Computed values

| crystal | space group | case | functional | volume [Å³ per atom] | measured |
|---|---|---|---|---|---|
| cubic rubidium selenide | - | - | PBEsol | 41.7 | volume = 42.97 Å³/atom (diffraction) |
| RbLuTe$_2$ | R-3m, rhombohedral | - | PET-OMAD-S (machine-learned potential) | 35.2 | - |
| CaRh$_2$P$_2$ | I4/mmm, tetragonal | - | LDA | 15.0 | - |
| rock-salt CsCl | Fm-3m | - | PET-OMAD-S (machine-learned potential) | 40.9 | volume = 43.24 Å³/atom (diffraction) |
| zircon (ZrSiO$_4$) | - | - | LDA | 10.7 | volume = 10.95 Å³/atom (diffraction) |
| hexagonal InGaO$_3$ | - | ε_[0001] = -1.6%, uniaxial | PET-OMat-S (machine-learned potential) | 11.9 | unstrained InGaO3 (P63/mmc): volume = 11.42 Å³/atom (diffraction) |
| NaAg2 | Fd-3m | +0.5% biaxial strain in the (001) plane | MACE-MPA-0 (machine-learned potential) | 22.1 | unstrained NaAg2 (Fd-3m): volume = 20.72 Å³/atom (diffraction) |
| rhombohedral bismuth | R-3m, rhombohedral | at 2 gigapascals | PET-OMAD-S (machine-learned potential) | 32.6 | Bi (R-3m) at ambient pressure: volume = 35.38 Å³/atom (diffraction) |
| wurtzite AlN | P63mc | at 5 GPa | PET-OMAD-S (machine-learned potential) | 10.2 | AlN (P63mc) at ambient pressure: volume = 10.43 Å³/atom (diffraction) |
| Ti$_2$AlC MAX phase | P6$_3$/mmc, hexagonal | at 15 gigapascals | r2SCAN | 12.7 | - |
| HfNbCN | P3m1, trigonal | - | SevenNet-l3i5 (machine-learned potential) | 11.7 | - |
| CdZnTe$_2$ | P3m1, trigonal | - | PBEsol | 31.1 | - |
| tungsten (W) | - | (111)-plane biaxial strain: +1% | LDA | 15.7 | unstrained W (Im-3m): volume = 15.85 Å³/atom (298 K, diffraction) |
| rocksalt sodium fluoride | - | ε_[110] = -1%, uniaxial | PET-OMat-S+D3(BJ) (machine-learned potential) | 12.3 | unstrained NaF (Fm-3m): volume = 12.44 Å³/atom (303 K, diffraction) |
| Sc$_3$ZnC | Pm-3m, cubic | - | PBEsol | 17.8 | - |
| gallium arsenide (GaAs) | - | - | GFN1-xTB (tight binding) | 24.1 | volume = 22.59 Å³/atom (diffraction) |
| Li2PdGa | F-43m | - | PBEsol | 13.6 | - |
| hcp cadmium | P6$_3$/mmc, hexagonal | (10-10)-plane biaxial strain: -1.5% | PBEsol | 20.4 | unstrained Cd (P63/mmc): volume = 21.59 Å³/atom (diffraction) |
| aluminum arsenide (AlAs) | - | - | MS2 | 23.0 | volume = 22.67 Å³/atom (diffraction) |
| iridium (Ir) | - | (001)-plane biaxial strain: +1.5% | GFN1-xTB (tight binding) | 15.5 | unstrained Ir (Fm-3m): volume = 14.15 Å³/atom (diffraction) |
| rock-salt CaSe | Fm-3m | at 4 GPa | MS2 | 24.5 | - |
| rutile zinc fluoride | - | at 9 gigapascals | PBEsol | 10.8 | ZnF2 (P42/mnm) at ambient pressure: volume = 11.56 Å³/atom (293 K, diffraction) |
| Mo$_2$RuCu | P4mm, tetragonal | - | r2SCAN | 14.2 | - |
| rock-salt LaSb | Fm-3m | - | RPBE | 36.2 | volume = 33.93 Å³/atom (diffraction) |